Simulation summary

wurtzite BeO in P63mc, +2% biaxial strain in the (10-10) plane, other dimensions held by HSE06 → theoretical minimum direct band gap 9.106 eV; vs lab value: unstrained BeO (wurtzite, P63mc): band gap 10.6 eV